According to rVV10, Si substituting for Al (site 1 of 3) in InGa4Al3Se8 in P3m1 (1 in 12) has a substitution energy of 2.13 eV.

According to DFT (LDA), Cu₆AlSn in P-6m2 (remark: doubtful: it includes the strain energy of another functional's geometry) has an energy of mixing from Cu3Sn and Cu3Al in the P63/mmc structure of 22.59 meV/atom.

At the DFT (r2SCAN) level, a lead substitutional on antimony (site 1 of 2) in MnCoSb in Fm-3m (1 in every 8 substituted) shows a density of states within about 0.4 eV of the Fermi level of 0.433 states/eV per atom, a spin polarisation near the Fermi level of 20.38 %, a net spin moment of the cell of 34.84 μB and a largest spin moment on one atom of 4.102 μB.

According to hybrid DFT (HSE06), the neutral yttrium self-interstitial in Y₄FeGa₁₂ in Im-3m (34 atoms per supercell) (remark: doubtful) has a net spin moment of the cell of 4.252 μB.

According to DFT (PBEsol), a phosphorus substitutional on carbon (site 1 of 2) in Nb₂VCN₂ in Pm (1 in every 4 substituted) has a substitution energy of 0.40 eV.

According to DFT (r2SCAN), Ti4Ag3Au3 in Cmmm has a density of 10.76 g/cm³, a mean distance to the nearest neighbour of 2.791 Å, a lattice constant a of 4.824 Å, a lattice constant b of 14.67 Å, a lattice constant c of 4.823 Å and a mean distance from Au to its 10 nearest neighbours of 2.848 Å.

According to r2SCAN+SOC, the PuCoC₂ (010) surface in Amm2 (d_slab = 4.5 Å) (remark: doubtful) has a net magnetic moment of 1.16 μB per atom.

According to DFT (r2SCAN), Fe substituting for Ni in CoNi2CuAl4 in R-3m (1 in 8) has a substitution energy of 1.05 eV.

At the DFT (PBEsol) level, Sr6InAl in I4/mmm shows a formation energy of -0.14 eV per atom.

According to hybrid DFT (HSE06), a neutral Se vacancy (site 5 of 5) in a sheet of VPt2SSe5 (27-atom cell) has a calculated widest gap near the Fermi level of 1.119 eV, a calculated gap between filled and empty levels of 1.119 eV, a net spin moment of the cell of 3 μB and a largest spin moment on one atom of 1.228 μB.

At the SOGGA level, a sulfur substitutional on tellurium (next to 1 Hg and 3 Mg) in ordered Mg₀.₂₅Hg₀.₇₅Se₀.₂₅Te₀.₇₅ in R3m (1 in every 12 substituted) shows a substitution energy of -0.74 eV.

According to DFT (PBEsol), a sheet of NiSe2 has a calculated gap between filled and empty levels of 0.129 eV.

According to MACE-MPA-0 (machine-learned potential), a neutral Nb-on-Zr antisite (next to 6 N) in Zr4NbCN4 in R-3m (30-atom cell, from the pure elements) has a formation energy of 1.44 eV.

According to hybrid DFT (HSE06), the BaSn₂Te₃ (001) surface in C2/c (d_slab = 8.7 Å) has a mean distance to the nearest neighbour of 3.011 Å, a distance between the film's outermost nuclei of 7.112 Å and a shortest distance between two atoms of 2.893 Å.

At the MACE-MPA-0 (machine-learned potential) level, Ti₂Pd₃Ag in P4/mmm shows a bulk modulus of 123 GPa.

At the DFT (PBEsol) level, Ba₄Ag₄ZnCoO₄Se₄ in Cmmm shows a net magnetic moment of 0.15 μB per atom.

According to DFT (PBEsol), ScNbCo₂Sb₂ in Pmn2₁ has a calculated widest gap near the Fermi level of 0.802 eV and a calculated gap between filled and empty levels of 0.802 eV.

At the DFT (PBEsol) level, the (11-20) surface of Nd2O2S in P-3m1 (3.9 Å film) shows a surface energy of 0.92 J/m².

At the HSE06+D3(BJ) level, a sheet of PtSe4 in P21/c (1 layer) (remark: doubtful) shows an electron affinity of 4.90 eV.

At the DFT (PBEsol) level, the Sc₃Ni₂Ga (110) surface in P4/mmm (d_slab = 11.2 Å) shows a work function of 3.67 eV.

According to hybrid DFT (HSE06), a selenium substitutional on zinc in ZnV₂O₄ in I4₁/amd (1 in every 4 substituted) (remark: not the ground state) has a density of states within about 0.4 eV of the Fermi level of 0.082 states/eV per atom, a spin polarisation near the Fermi level of 99.99 %, a net spin moment of the cell of 14 μB and a largest spin moment on one atom of 1.679 μB.

According to r2SCAN+D3(BJ)-ATM, a neutral gallium-site vacancy in MgZrGa₂ in P4/mmm (32 atoms per supercell) has a density of states within about 0.4 eV of the Fermi level of 0.305 states/eV per atom.

According to rev-vdW-DF2, HfZrTiTe₄Se₂ in Cm has a density of states within about 0.4 eV of the Fermi level of 0.359 states/eV per atom and an energy of mixing from HfZrTiTe6 and HfZrTiSe6 in the Cm structure of -1.520 meV/atom.

At the hybrid DFT (HSE06) level, a neutral barium-site vacancy (6-fold site) in Ba₄MgAg₂ in P6₃/mmc (42 atoms per supercell) shows a density of states within about 0.4 eV of the Fermi level of 0.861 states/eV per atom.

According to LAK, Li₂S in P6₃/mmc (remark: doubtful: it includes the strain energy of another functional's geometry) has a formation energy of -1.35 eV per atom. As measured, Li2S (Fm-3m) has a formation enthalpy of -441.4 kJ/mol, or -1.525 eV/atom (298 K).

At the HISS level, the (100) surface of SrZnGa in Imm2 (9.2 Å film) shows a density of states within about 0.2 eV of the Fermi level of 0.357 states/eV per atom.

According to DFT (r2SCAN), Zr₂Zn₃Al₃ in Pmmm has a density of states within about 0.4 eV of the Fermi level of 0.274 states/eV per atom.

At the DFT (PBEsol) level, HfTiCu₃ in P4/nmm shows a density of states within about 0.2 eV of the Fermi level of 0.515 states/eV per atom, a shear modulus (Hill average) of 55.88 GPa, a Young's modulus (Hill average) of 149.0 GPa, an elastic constant C11 of 176.2 GPa, an elastic constant C12 of 139.2 GPa and an elastic constant C13 of 123.2 GPa.

According to MACE-MPA-0 (machine-learned potential), a neutral platinum-site vacancy in Pt₂Pd₃ in I4/mmm (25-atom cell, Pd-rich growth conditions) has a formation energy of 1.20 eV.

According to hybrid DFT (HSE06), a (11-20)-oriented film of BaTiF₆ (t ≈ 7 Å, outermost F atoms replaced with Cl) has a calculated band gap of 4.17 eV.

At the DFT (PBEsol) level, Au substituting for Pd in PdNi7 in Fm-3m (1 in 4) (remark: doubtful) shows a net spin moment of the cell of 18.05 μB.

According to DFT (LDA), the Cu₂Al (10-10) surface in P-3m1 (d_slab = 3.6 Å) has a density of states within about 0.2 eV of the Fermi level of 0.561 states/eV per atom.